First-principles data

Compound	Symmetry	Functional	Remark	Calculated VBM–CBM gap [eV]	experimental value
InGaBP3	Cm, No. 8	HSE06	-	1.20	-
SrAg2Sn2	I4/mmm, No. 139	TM	-	0.00	-
Ge3Sn3C2	Pmm2	HSE06	-	0.00	-
YCuTe2	P2/m, No. 10	LDA	doubtful: the gap is so narrow that the bands may be crossed or inverted	0.11	YCuTe2 (low-temperature trigonal, P-3m1): band gap = 0.6 eV (ceramic)